{"formula": "(010)-oriented M'-type O4TaY surface", "case": "t_film = 16.6 Å", "xc": "DFT (PBE)", "calculated smallest direct gap [eV]": 4.183, "experiment": "bulk O4TaY (C2/c): optical gap 5.0 eV (single crystal, absorption edge from Tauc plots of polarized transmittance)"}
{"formula": "orthorhombic GeS", "case": "two-dimensional (2D) nanosheet, 2-layer stack", "xc": "rev-vdW-DF2", "electron affinity [eV]": 3.7, "experiment": "GeS (Pnma): electron affinity 4.11 eV (photoemission ionisation energy minus band gap)"}